formula	space group	functional	remark	highest-frequency Γ mode without LO–TO splitting [cm^-1]	experiment
rock-salt CaO	Fm-3m	r²SCAN+rVV10	without LO-TO splitting	292	highest zone-centre phonon = 295 cm⁻¹ (infrared dielectric response)
zircon VLuO4	-	BLYP	without LO-TO splitting	864	highest zone-centre phonon = 900 cm⁻¹ (single crystal, polarized micro-Raman spectroscopy)